Computed values

ZnMgY<sub>4</sub>Se<sub>8</sub> (F-43m, No. 216)
functional: PET-OMAD-S (machine-learned potential)
cell volume per atom: 27 Å³/atom

B1 indium nitride
functional: PET-OMAD-S (machine-learned potential)
cell volume per atom: 13 Å³/atom
measured: InN (P63mc): volume 15.39 Å³/atom (diffraction)

wolframite-type scandium tantalate
functional: DFT (PBEsol)
cell volume per atom: 12 Å³/atom

AlIn3As4 (P-43m)
functional: PET-MAD-S 1.6 (machine-learned potential)
cell volume per atom: 27 Å³/atom

Ga<sub>3</sub>AlSr<sub>4</sub>Si<sub>4</sub>H<sub>4</sub> (P3m1, No. 156)
functional: PET-OMat-S (machine-learned potential)
cell volume per atom: 19 Å³/atom

GeSiCSn (P3m1)
functional: DFT (PBEsol)
cell volume per atom: 18 Å³/atom

quartz (silica) (P3<sub>2</sub>21, No. 154)
functional: rigid-ion Morse (force field)
cell volume per atom: 13 Å³/atom
measured: volume 12.58 Å³/atom (diffraction)

Sb<sub>3</sub>GaS<sub>4</sub>Te<sub>2</sub> (Cm, No. 8)
functional: r2SCAN+D3(BJ)
cell volume per atom: 26 Å³/atom

BiSbS<sub>3</sub> (R3m, No. 160)
functional: PET-OMat-S+D3(BJ) (machine-learned potential)
cell volume per atom: 25 Å³/atom

Mo<sub>3</sub>WO<sub>12</sub> (Amm2, No. 38)
functional: r2SCAN+rVV10
cell volume per atom: 12 Å³/atom

InGaO3 (R3c)
functional: DFT-LDA
cell volume per atom: 11 Å³/atom
measured: InGaO3 (P63/mmc): volume 11.42 Å³/atom (diffraction)

Cd2SSe (P4/nmm)
functional: PET-OMat-S (machine-learned potential)
cell volume per atom: 22 Å³/atom

Al<sub>4</sub>As<sub>3</sub>Sb (Amm2, No. 38)
functional: SCAN
cell volume per atom: 24 Å³/atom

TaW6 (Fmmm)
functional: r2SCAN meta-GGA
cell volume per atom: 16 Å³/atom

BaNiS2 (P4/nmm)
functional: DFT (PBEsol)
cell volume per atom: 21 Å³/atom
measured: volume 21.82 Å³/atom (diffraction)

Cu<sub>2</sub>NiPt (C2/m, No. 12)
functional: EAM (force field)
cell volume per atom: 12 Å³/atom

cubic cesium lead iodide
functional: PBE+D3(BJ)
cell volume per atom: 50 Å³/atom
measured: CsPbI3 (Pnma): volume 47.46 Å³/atom (295 K, diffraction)

Ge<sub>2</sub>SbAuTe<sub>5</sub> (P3m1, No. 156)
functional: PET-OMat-S (machine-learned potential)
cell volume per atom: 28 Å³/atom

PbGeCl4 (C2/m)
functional: DFT (PBE)
cell volume per atom: 27 Å³/atom

SnIn<sub>3</sub>Ag<sub>4</sub> (Pmm2, No. 25)
functional: DFT (PBE)
cell volume per atom: 22 Å³/atom

VNb<sub>4</sub>Ta<sub>3</sub>C<sub>6</sub>N<sub>2</sub> (Cm, No. 8)
functional: r2SCAN meta-GGA
cell volume per atom: 11 Å³/atom

wurtzite ZnS (P63mc)
functional: r2SCAN+rVV10
cell volume per atom: 19 Å³/atom
measured: volume 19.81 Å³/atom (diffraction)

CaCuP (P63/mmc)
functional: revPBE+D3(BJ)
cell volume per atom: 17 Å³/atom

VTaFe<sub>2</sub>O<sub>8</sub> (Amm2, No. 38)
functional: r2SCAN meta-GGA
cell volume per atom: 12 Å³/atom